First-principles data

| compound | space group | system | functional | remark | top optical phonon [cm-1] | measured |
|---|---|---|---|---|---|---|
| ordered In0.5Ga0.5AlO3 | Cm | - | MACE-MPA-0 (machine-learned potential) | without LO-TO splitting | 770 | - |
| ordered WSe1.75Te0.25 | P3m1 | - | PBE+D3(BJ) | without LO-TO splitting | 303 | - |
| GaB3N2As2 | P3m1 | - | GFN1-xTB (tight binding) | without LO-TO splitting | 800 | - |
| YbSi | Cmcm | +1.6% uniaxial strain along [100] | PBEsol | without LO-TO splitting | 396 | - |
| trigonal potassium hexafluorogermanate | - | - | PBEsol | without LO-TO splitting | 583 | highest zone-centre phonon 630 cm⁻¹ (powder, Raman) |
| ordered AlP0.75As0.25 | Amm2 | - | PBE | without LO-TO splitting | 418 | - |
| TiSi (titanium monosilicide) | Cmmm | under +1.12% shear between [010] and [001] | PBEsol | without LO-TO splitting | 364 | - |
| HfSi3O8 | C2/m | - | PBE | without LO-TO splitting | 860 | - |
| ordered In0.5Ga0.5Se | R3m | - | PET-OMAD-S+D3(BJ) (machine-learned potential) | without LO-TO splitting | 269 | - |
| SnSe (tin selenide) | Cmcm | - | rVV10 | without LO-TO splitting | 155 | - |
| Cu2O | Pn-3m | -1.5% uniaxial strain along [111] | PET-OMat-S (machine-learned potential) | without LO-TO splitting | 619 | unstrained Cu2O (Pn-3m): highest zone-centre phonon 79 meV (Γ4- (Γ15-) mode) |
| AgSbSeTe | P3m1 | -2% isotropic strain within the (0001) plane | PBE | without LO-TO splitting | 155 | - |
| TaNb2C3 | Immm | -1% biaxial strain in the (001) plane | LDA | without LO-TO splitting | 650 | - |
| InLiO | P4/mmm | +4.5% biaxial strain in the (110) plane | PET-OMAD-S (machine-learned potential) | without LO-TO splitting | 453 | - |
| 2H-tungsten diselenide | P63/mmc | uniaxial ε_[11-20] = +3%, ε_⊥ = 0 | CHGNet 0.3.0+D3(BJ) (machine-learned potential) | without LO-TO splitting | 259 | unstrained WSe2 (P63/mmc): highest zone-centre phonon 310 cm⁻¹ (resonant Raman scattering) |
| CdSe (cadmium selenide) | - | freestanding sheet | PET-OMat-S (machine-learned potential) | without LO-TO splitting | 157 | - |